First-principles data

Compound	Space group	Case	Functional	Remark	Result	experimental value
LiInGeTe₄	I4̄	-	r²SCAN+rVV10	-	ρ 4.97 g cm⁻³; atomization energy per atom 3.04 eV/atom	-
HfSiS	P4/nmm	-	r²SCAN+rVV10	-	atomic volume 16 Å^3/atom	volume = 16.52 Å³/atom (diffraction)
YPd	Pm-3m	-	DFT (r2SCAN)	-	E_form -0.9 eV/atom	YPd (phase not stated): formation enthalpy = -190 kJ/mol (298 K, high temperature calorimetry)
Ba₂ReO₅(CN)	Pm	-	r²SCAN+rVV10	without LO-TO splitting	maximum zone-center phonon frequency (no LO-TO splitting) 2129 cm^-1	-
LiNiAl₂ intermetallic	Fm3̄m	pair: Li Ni	PET-OMATPES, in a cluster expansion on structures that the potential relaxed and DFT didn't	-	order–disorder temperature T_OD from a cluster expansion (CE) of ML-potential energies 3098 K; onset temperature of the fully disordered phase (ML-potential cluster expansion) 3385 K; fraction of antisite defects at 1000 K (ML potential cluster expansion) 0.0 %; ordering energy ΔE_ord (CE trained on ML potential energies) 84 meV/atom	-
PbPO3F	Cc	-	DFT (r2SCAN)	-	magnetic moment per atom 0.0 μB/atom	-
1T-PtS₂	-	-	DFT (r2SCAN)	-	magnetic moment per atom 0.0 μB/atom	-
InI₂F	Cmcm	-	r²SCAN+rVV10	-	magnetic moment per atom 0.0 μB/atom	-
YScS2	R-3m	pair: Sc Y	a learned potential	-	minimum MLIP antisite pair formation energy (cells relaxed with the MLIP, not with DFT) 0.11 eV; MLIP energy of the most stable alternative ordering relative to the crystal (smallest cells, or any cell if clearly below the crystal, relaxed with the MLIP but not DFT) 1 meV/atom	-
PdH2	Fm-3m	-	DFT (r2SCAN)	-	E_form 0.1 eV/atom	-
BaCe(BO₃)₂	R3̄	-	DFT (r2SCAN)	-	atomic volume 14 Å^3/atom	-
Na₅H₅B₆O₁₄	P1̄	-	hybrid DFT (HSE06)	-	E_form -2.0 eV/atom	-
RaHgTeS	Cmc21	-	G0W0 from r²SCAN (with r²SCAN's spin-orbit coupling added)	-	theoretical min. direct gap (G0W0, incl. SOC) 1.64 eV; theoretical minimum direct gap minus fundamental gap from G0W0 with spin-orbit coupling 0.00 eV	-
zinc beryllium telluride (ZnBe₃Te₄)	P4̄m2	-	DFT (r2SCAN)	-	magnetic moment per atom 0.0 μB/atom	-
GaNH₂	P3m1	-	r²SCAN+D4	-	atomic volume 10 Å^3/atom	-
iron chromium selenide (FeCr₂Se₄)	C2/m	-	DFT (r2SCAN)	the magnetic order is undecided	maximum local magnetic moment 3.40 Bohr magnetons; magnetization 0.00 T; energy gain of the FM state over the most stable alternative spin configuration -25 meV per magnetic atom	ordered moment = 3.4 μB (monoclinic, for Fe, neutron diffraction)
K₂SiP₂	Ibam	-	r²SCAN+rVV10	without LO-TO splitting	maximum zone-center phonon frequency (no LO-TO splitting) 489 cm^-1	-
calcium lead fluoride (Ca₂Pb₇F₁₈)	P4₂/mnm	-	DFT (r2SCAN)	-	E_form -2.9 eV/atom	-
BaCdBiP	P4/nmm	-	r²SCAN+rVV10, from the optical spectrum	-	free-carrier plasma energy 4.65 eV	-
Lu₃Y₂In₃ intermetallic	Cmcm	-	DFT (r2SCAN)	-	ρ 7.83 g cm⁻³; atomization energy per atom 4.05 eV/atom; total DOS at the Fermi energy 0.807 per eV per atom	-
erbium scandium tungsten oxide (ErScWO₆)	P312	-	PET-OMat, quasi-harmonic to first order (on a structure that the potential relaxed and DFT didn't)	-	direction-averaged linear CTE at 300 K (MLIP) 5.9 ×10⁻⁶ K⁻¹; linear thermal expansivity α averaged over 300–1000 K with a machine-learned force field 7.1 ×10⁻⁶ K⁻¹; MLIP-predicted mode-averaged Gruneisen parameter at T = 300 K 1.01; lattice thermal expansion coefficient (1/a)(da/dT) at 300 K with an ML potential 4.3 ×10⁻⁶ K⁻¹; coefficient of thermal expansion in the b direction at 300 K calculated with a machine learning interatomic potential 4.3 ×10⁻⁶ K⁻¹; linear thermal expansion coefficient α_c at 300 K calculated with a machine learning interatomic potential 9.2 ×10⁻⁶ K⁻¹	-
K3Na5Ti4O12	P1	-	r²SCAN+rVV10	-	magnetic moment per atom 0.0 μB/atom	-
lithium zirconium sulfide (LiZrS₂)	R3̄m	-	r²SCAN+rVV10	-	optical transmission window width above the lowest-energy plasmon 0.70 eV; bandwidth of hyperbolic dispersion 1.08 eV; chroma in the L*a*b* color space 28; lightness L* 44; red–green coordinate a* 2; b* -28	-
CuBeSe2	P-4m2	-	DFT (r2SCAN)	-	E_form -0.5 eV/atom	-
zinc tin fluoride (ZnSnF₆)	R3̄	-	DFT (r2SCAN)	-	atomic volume 13 Å^3/atom	volume = 13.55 Å³/atom (diffraction)
LiPtBi₂ intermetallic	P3̄m1	-	DFT (r2SCAN)	-	atomic volume 23 Å^3/atom	-
Mg₂Pd₅Zn₃ intermetallic	Pmmm	-	DFT (PBEsol)	-	atomic volume 14 Å^3/atom	-
Rb₃Ta(O₂)₄	I4̄2m	-	DFT (r2SCAN)	-	ρ 4.67 g cm⁻³; signed distance to the hull of all other phases (positive above) 96 meV/atom; atomization energy per atom 4.31 eV/atom	-
lanthanum bismuth aluminum oxide (LaBiAl₂O₆)	R3	-	HSE06, of the electrons alone, at long wavelengths	-	birefringence δ 0.045; refractive index 2.187	-
barium tin phosphide (BaSn₄P₅)	R3̄m	-	DFT (r2SCAN)	-	magnetic moment per atom 0.0 μB/atom	-
potassium sodium niobium oxide (KNaNb₂O₆)	R3m	-	DFT (r2SCAN)	-	ρ 4.48 g cm⁻³; signed distance to the hull of all other phases (positive above) 14 meV/atom; atomization energy per atom 5.93 eV/atom	Na0.5K0.5NbO3 (alloy, Amm2): density = 4.46 g/cm³ (ceramic, hot pressed, 98.9% dense)
BePo	P63mc	-	hybrid DFT (HSE06)	-	E_form -0.2 eV/atom	-